1. Si8C7Ge (Pmm2, No. 25), N_C center (site 2 of 5), 1 out of 14: PBEsol substitution energy -0.40 eV
2. trilayer nickelate La438, As_Ni center (site 2 of 2), 1 out of 6: r2SCAN density of states within about 0.4 eV of the Fermi level 0.147 states/eV per atom, spin polarisation near the Fermi level -8.75 %, net spin moment of the cell 4.646 μB, largest spin moment on one atom 1.127 μB
3. Pt2Ni (I4/mmm, No. 139), (001) slab, 22.0 Å slab: PBEsol density of states within about 0.2 eV of the Fermi level 1.474 states/eV per atom, spin polarisation near the Fermi level -36.99 %, largest spin moment on one atom 0.841 μB, orbital moment of the most magnetic element 0.024 μB
4. ZrCuGe2 (P4/nmm), As substituting for Ge (4-fold site), 1 in 16: LDA density of states within about 0.4 eV of the Fermi level 0.342 states/eV per atom
5. Ag2CdSiS4 (I-42m, No. 121): PET-MAD-S 1.6 (machine-learned potential) shear modulus (Hill average) 16.80 GPa, Young's modulus (Hill average) 46.09 GPa, elastic constant C11 73.26 GPa, elastic constant C12 54.05 GPa, elastic constant C13 51.36 GPa, elastic constant C33 78.61 GPa
6. SrMgZnGa2 (I-4m2, No. 119), (100) slab, 8.7 Å slab: HSE06 density of states within about 0.2 eV of the Fermi level 0.413 states/eV per atom
7. CaAg2GeF8 (Cmmm, No. 65), (010) slab, 7.6 Å slab: HSE06 surface energy 0.05 J/m2
8. ScZrS (P4/nmm), neutral Sc-on-S antisite, 24-atom cell: LDA density of states within about 0.4 eV of the Fermi level 0.885 states/eV per atom
9. Pd2Hf3Si4 (C2/m, No. 12): HSE06 density of states within about 0.4 eV of the Fermi level 0.279 states/eV per atom
10. Mg2Zr2Ti (I4/mmm, No. 139), v_Mg⁰ center, 65-atom host supercell: SOGGA density of states within about 0.4 eV of the Fermi level 0.806 states/eV per atom
11. SrPdZnGa2 (I-4m2), (100) surface, 6.6 Å film: HISS density of states within about 0.2 eV of the Fermi level 0.245 states/eV per atom
12. UCu2Si2 (I4/mmm), (100) surface, 5.8 Å film: r2SCAN density of states within about 0.2 eV of the Fermi level 0.662 states/eV per atom, spin polarisation near the Fermi level 35.69 %
13. SRO (Imma, No. 74): LDA net magnetic moment 0.24 μB/atom; vs experiment: SrRuO3 (orthorhombic perovskite, Pnma): saturation moment per atom = 0.32 μB (single crystal, magnetization)
14. MnFeNiGa (F-43m, No. 216): r2SCAN lattice constant a 5.718 Å; vs experiment: a = 5.799 Å (powder X-ray diffraction)
15. Ti10B3C3Si4 (P2/m, No. 10): r2SCAN calculated band gap 0.00 eV
16. IrRh2Co4 (C2/m, No. 12), Ag_Rh center, 1 out of 10: HSE06 density of states within about 0.4 eV of the Fermi level 0.378 states/eV per atom, spin polarisation near the Fermi level -34.29 %, net spin moment of the cell 51.93 μB, largest spin moment on one atom 2.316 μB